Calculated properties

trigonal GaSnIO₆ (P312) | DFT-LDA | CBM effective mass: 0.35 m0
Zr4RuCu (P4/mmm) | SevenNet-0 (machine-learned potential) | compression modulus: 108 GPa
rhombohedral ordered Mg₀.₅Hg₀.₅O (R3̄m) | MACE-MPA-0 (machine-learned potential) | atomic volume: 14.0 Å³ per atom
Ir3PtSn8 (Pm-3m) | r²SCAN (remark: doubtful) | density of electronic states g(E) within roughly 0.4 eV on either side of the Fermi level: 0.318 states/eV per atom | PtSn₂–IrSn₂ mixing energy (Fm3̄m endmembers as reference): -24.32 meV per atom
tetragonal SrCd₂Ge₂ (I4/mmm) | DFT-LDA | enthalpy of formation: -0.39 eV per atom
hexagonal Ru₅Cu₃ (P6̄m2) | PET-OMAD-S (machine-learned potential) (remark: without LO-TO splitting) | ω_max(Γ): 269 cm⁻¹
tetragonal PbTiO3 (P4mm), +3% shear strain between [110] and [001] | DFT-LDA | calculated electronic band gap: 1.86 eV
In3V2NiSe6 (P-62m) | SOGGA | atomic volume: 20.9 Å³ per atom
orthorhombic ZrSi₂C₃ (Imm2) | r²SCAN | atomic volume: 12.1 Å³ per atom
SbF3 (Cmcm) | DFT-LDA (remark: doubtful: it relaxed to a cell whose proportions differ from the given one's by over 8%) | atomic volume: 13.1 Å³ per atom; vs observed: SbF3 (Ama2): volume 16.76 Å³/atom (diffraction)
rhombohedral Ir₄P₄Te₃S (R3), (0001)-plane biaxial strain: -1.5% | r²SCAN (remark: without LO-TO splitting) | ω_max(Γ): 414 cm⁻¹
cubic TiCu₂Al (Fm3̄m), uniaxial [110] strain of -3% | AM05 | density of electronic states g(E) within roughly 0.2 eV on either side of the Fermi level: 0.418 states/eV per atom | Fermi velocity averaged over the Fermi surface: 4.888 10⁵ m/s | energy relative to the unstrained structure: 5.901 meV per atom | uniaxial stress σ (positive in tension): -4.951 GPa
WRu3C4 (R3m) | optB88-vdW | enthalpy of formation: 0.47 eV per atom
rhombohedral Nb₂V₃Al (R3̄m) | HSE | atomic volume: 15.0 Å³ per atom
rhombohedral In₄TeSeS₂ (R3m) | r2SCAN+D3(BJ) | enthalpy of formation: -0.63 eV per atom
trigonal Li₂TeF₆ (P3̄1m) | r²SCAN | calculated electronic band gap: 4.57 eV
ScZrRuPt (F-43m), +1% biaxial strain in the (001) plane | r²SCAN | atomic volume: 17.5 Å³ per atom
rhombohedral ordered Sc₀.₇₅Al₀.₂₅N (R3̄m) | PBEsol on HSE06 bands + spin-orbit coupling | electron mobility (directional average, 300 K): 688.5 cm2/V·s | μe in the basal plane at 300 K: 712.3 cm2/V·s | electron mobility parallel to c at 300 K: 640.8 cm2/V·s | hole mobility along the c axis at 300 K: 689.5 cm2/V·s
BaCuAgVS4 (C2) | PET-OMat-S (machine-learned potential) (remark: doubtful: the cell and its end members may not have kept one structure) | BaAg₂VS₄–BaCu₂VS₄ mixing energy (I222 endmembers as reference): -0.173 meV per atom
tetragonal Ag₂Cu₅ (I4/mmm) | HSE | enthalpy of formation: 0.04 eV per atom
alpha-PbO2-type tin dioxide (Pbcn) | r2SCAN+D3(BJ)-ATM | orientationally averaged electronic relative permittivity εr,∞: 4.209 | long-wavelength index of refraction (isotropic average): 2.052; vs observed: SnO2 (P42/mnm): refractive index 1.997 (at 589 nm); SnO2 (rutile, P42/mnm): electronic permittivity 4
hexagonal PtNi₅ (P6̄m2), (0001)-plane biaxial strain: -0.75% | MEAM (force field) | atomic volume: 11.8 Å³ per atom
trigonal GaAl₅SbAs₅ (P3m1) | HSE | calculated Eg (direct): 0.929 eV
CaCo2Si2N (I4/mmm) | DFT-LDA | density of electronic states g(E) within roughly 0.2 eV on either side of the Fermi level: 0.601 states/eV per atom